Calculated properties

At the r²SCAN+rVV10 level, Ra3AsI3 (Cc) shows a formation energy of -1.79 eV atom⁻¹. According to DFT (r2SCAN), the lithium manganese copper phosphide Li₂Mn₃CuP₃ (P4/nmm) has a formation energy of -0.63 eV atom⁻¹. At the DFT (r2SCAN) level, LaMnCoSi2 (I-4m2) shows a formation energy of -0.61 eV atom⁻¹. At the r²SCAN+rVV10 level, NiIr₂Zn₅ intermetallic (Pbam) shows a formation energy of -0.26 eV atom⁻¹. At the DFT (r2SCAN) level, MoMn2FeAs2 (P-4m2) shows a formation energy of -0.24 eV atom⁻¹. According to DFT (r2SCAN), the sodium bismuth copper oxide NaBiCu₂O₄ (P4/nmm) has a formation energy of -1.09 eV atom⁻¹. According to r²SCAN+rVV10, the barium cadmium telluride BaCdTe₂ (Pnma) (NSP calculation) has a formation energy of -1.28 eV atom⁻¹. At the DFT-PBE level, the barium bismuth fluoride Ba₂Bi₃F₁₃ (P1) shows a formation energy of -2.89 eV atom⁻¹. At the DFT-PBE level, the lithium ruthenium oxide Li₃RuO₄ (P2/c) shows a formation energy of -1.62 eV atom⁻¹. At the DFT (r2SCAN) level, Ba₂CaC₆O₆N₆ (R3̄) shows a formation energy of -1.38 eV atom⁻¹. At the r²SCAN+rVV10 level, HgFe2Se4 (I-42m) shows a formation energy of -0.28 eV atom⁻¹. According to DFT-PBE, YCuS2 (P21/c) has a formation energy of -1.39 eV atom⁻¹. According to r²SCAN+U, Mg2NiF7 (P-1) has a formation energy of -3.01 eV atom⁻¹. At the DFT (r2SCAN) level, W2NiIr4Ga (P4/mmm) shows a formation energy of -0.31 eV atom⁻¹. Measurements on LiPF6 (R-3) find a formation enthalpy of -2296 kJ/mol (298.15 K). According to PBE0, LiPF₆ (Fm3̄m) has a formation energy of -2.89 eV atom⁻¹. According to DFT (r2SCAN), monoclinic TlGaSe₂ has a formation energy of -0.69 eV atom⁻¹.